Simulation summary

Calculations on a (10-10) film of ZnO (about 11 Å thick) with GGA-PBE yield a calculated VBM–CBM gap of 0.9 eV.
Calculations on the (001) surface of GeSiO4 in P2/c (7.0 Å film) with r2SCAN meta-GGA yield an E$_{vac}$ − E$_{CBM}$ of 4.0 eV.
Calculations on Lu substituting for La in LaIr3Ge2 in P6/mmm (1 in 6) with GGA-PBEsol yield a density of states N(E) averaged over approximately E$_F$ ± 0.4 eV of 0.339 states/eV per atom.
With HSE06@PBE, we obtain for ordered Mg$_{0.5}$Zn$_{0.5}$Te(11$\bar{2}$0) surface in P3m1 (4.4 Å thick film) a VBM depth below vacuum of 6.3 eV.
Calculations on the neutral $\mathrm{O_{i}}$ defect in NbW$_2$Si$_6$ in C2/m (27-atom simulation cell) with GGA-PBE yield a largest host-atom relaxation distance of 0.219 angstrom.
In experiments on GeO2 (P3221), a = 4.987, c = 5.652 Å (alpha-quartz type, 300 K, diffraction). Calculations on alpha-quartz germania with DFT-LDA yield an a of 4.877 angstrom and a lattice constant c of 5.642 angstrom.
Calculations on bismuth oxytelluride in I4/mmm with GGA-PBEsol yield a volume of 20 A^3/atom.
Experiment gives La2O3 (P-3m1) a = 3.938, c = 6.136 Å (hexagonal) and a density of 6.58 g/cm³. Calculations on A-type lanthana with GGA-PBE yield an a of 3.938 angstrom, a lattice constant c of 6.182 angstrom, a ρ$_{calc}$ of 6.517 g/cm^3, a ⟨d$_{NN}$⟩ of 2.443 angstrom and a smallest interatomic separation of 2.368 angstrom.